Calculated properties

According to r²SCAN, Y<sub>2</sub>RhCu<sub>3</sub>Ge<sub>4</sub> [P-4m2, #115] has a plasma frequency of 4.83 eV, a rms Fermi velocity of 6.00 ×10⁵ m/s, a resistivity times mean free path of 13.6 ×10⁻¹⁶ Ω m², a lowest plasma frequency of 4.32 eV, a highest plasma frequency of 5.06 eV and a resistivity times mean free path along best axis of 12.3 ×10⁻¹⁶ Ω m².
According to r²SCAN, Fe<sub>5</sub>SiB<sub>2</sub> [I4/mcm, #140] has a magnetisation of 1.66 T and a spin polarisation at Fermi level of -38 %. In the lab, it shows a saturation moment per atom of 1.133 μB (tetragonal Cr5B3 type, ceramic, 5 K, SQUID magnetometry).
At the r²SCAN level, CaPd2F6 [C2/c] shows a nearest neighbours (Pd–F) of 1.95 Å and a nearest neighbours (Ca–F) of 2.22 Å.
According to r2SCAN+rVV10, NiPtS<sub>4</sub> [P2/m, #10] has a formation energy of -0.37 eV per atom.
At the r2SCAN+rVV10 shifted to the HSE06 gap level, FeAt2 [Ibam] shows a refractive index at 589 nm (along a) of 2.63, a refractive index at 589 nm (along b) of 2.61 and a refractive index at 589 nm (along c) of 2.82.
According to r²SCAN, Ag<sub>5</sub>Zn<sub>3</sub> [P4/mmm, #123] has a mean interband ε2 from 800 to 2500 nm of 13.
At the r2SCAN+rVV10 level, Y<sub>5</sub>Ga<sub>2</sub>Sb<sub>2</sub> [Cmce, #64] shows an electrons per atom (filled shells, Sb 5s) of 1.5, a band centre from the Fermi level (filled shells, Sb 5s) of -9.72 eV, an electrons per atom (filled shells, Sb 5p) of 3.9 and a band centre from the Fermi level (filled shells, Sb 5p) of -2.89 eV.
According to r2SCAN+rVV10, Y<sub>3</sub>SiTe<sub>2</sub> [Immm, #71] has a permittivity at 633 nm (ε1) of 7.8 and a permittivity at 633 nm (ε2) of 9.2.
At the r2SCAN+U level, K2Fe4Cm2O11 [Cmmm] shows a states at Fermi level with spin-orbit coupling of 0.15 per eV per atom.
According to r²SCAN, Ca<sub>2</sub>LaAu<sub>3</sub> [Cmmm, #65] has an absorption of a small sphere in water (400 to 700 nm) of 39 μm²/μm³ and an absorption of a small sphere in water (700 to 1350 nm) of 5.5 μm²/μm³.
According to r2SCAN+rVV10 shifted to the HSE06 gap, Cs<sub>4</sub>AuI<sub>2</sub>Cl [P2/m, #10] has an onset of direct absorption at 1 per μm of 4.01 eV, a calculated onset above band gap of 0.07 eV, an onset of direct absorption at 10 per μm of 4.15 eV, a direct absorption at 589 nm of 0.00 per μm and an efficiency of an ideal solar cell 0.5 μm thick by direct absorption of 0.0 %.
According to r²SCAN, MgIrIn2 [Cmcm] has a bulk modulus of 93 GPa.
According to r2SCAN+rVV10, RbNa<sub>2</sub>YI<sub>6</sub> [C2, #5] has a mean Bader basin volume (Rb) of 28.5 Å³, a mean Bader basin volume (Na) of 10.5 Å³, a mean Bader basin volume (Y) of 16.1 Å³ and a mean Bader basin volume (I) of 55.7 Å³.
According to r²SCAN, IrPd<sub>3</sub> [I4/mmm, #139] has a states at the Fermi level per eV per atom of its element (Ir 5d) of 2.57 and a states at the Fermi level per eV per atom of its element (Pd 4d) of 1.02.
At the r2SCAN+U+rVV10 level, C4H12N2O10P2V2 [P21/c] shows an elastic constant (C46) of -0.9 GPa.
According to r²SCAN, YPdAl<sub>6</sub> [P4/mmm, #123] has a mean Bader charge (Y) of 1.59 e and a mean Bader charge (Pd) of -3.57 e.
At the r²SCAN level, Ba<sub>3</sub>Zn<sub>2</sub>Sn<sub>3</sub> [Cmcm, #63] shows a reflectance (450 nm) of 56 %, a reflectance (550 nm) of 55 %, a reflectance (633 nm) of 53 % and a reflectance (650 nm) of 53 %.
At the r2SCAN+SOC level, Mg<sub>2</sub>GeI<sub>6</sub> [P-31m, #162] shows a valence spin splitting of 0.00 meV, a valence spin splitting coefficient α of 0.00 eV Å, a conduction spin splitting of 0.00 meV and a conduction spin splitting coefficient α of 0.00 eV Å.
According to r2SCAN+U, CuMnCr<sub>2</sub>O<sub>6</sub> [P1, #1] has a field gradient Vzz (Cu) of 24.2 ×10²¹ V/m², a field gradient's asymmetry (Cu) of 0.18, a quadrupole coupling size (Cu) of 129 MHz, a highest NQR line (Cu) of 64.8 MHz, a field gradient Vzz (Mn) of 2.46 ×10²¹ V/m² and a field gradient's asymmetry (Mn) of 0.37.
At the r2SCAN+U level, MnP<sub>2</sub>O<sub>7</sub> [P6<sub>3</sub>/m, #176] shows a volume of 12.2 Å³ per atom.
At the r²SCAN level, La<sub>2</sub>Mg<sub>16</sub>Sn [R3m, #160] shows a nearest neighbours (Mg–Mg) of 2.94 Å, a nearest neighbours (Mg–Sn) of 2.94 Å, a nearest neighbours (La–Sn) of 3.42 Å and a nearest neighbours (La–Mg) of 3.60 Å.
At the r²SCAN level, BaCa3Zn2 [P4mm] shows a bulk modulus of 23 GPa.
At the r2SCAN+rVV10 level, Sr<sub>5</sub>In<sub>4</sub>Bi<sub>5</sub> [P4nc, #104] shows a mean Bader charge (Sr) of 1.38 e, a mean Bader charge (In) of -0.15 e and a mean Bader charge (Bi) of -1.26 e.
According to r2SCAN+rVV10, C<sub>16</sub>H<sub>15</sub>N<sub>3</sub>O<sub>2</sub> [Cc, #9] has a volume of 8.6 Å³ per atom.